Simulation summary

When Rh₂PdSn [Fm3̄m] is calculated with DFT-r2SCAN, the Curie temperature is 120 K, the mean field temperature is 141 K, the Curie Weiss temperature is 141 K and the magnon bandwidth is 274 meV. When La2MgIrO6 (P21/c) is measured, the Curie-Weiss temperature is -19 K (from the magnetic susceptibility, on a polycrystal). When La2MgIrO6 [P21/c] is calculated with DFT-r2SCAN, the Curie temperature is 24 K, the mean field temperature is 31 K, the Curie Weiss temperature is 31 K, the magnon bandwidth is 27 meV, the spin wave stiffness is 77 meV Å² and the exchange stiffness is 0.25 pJ/m.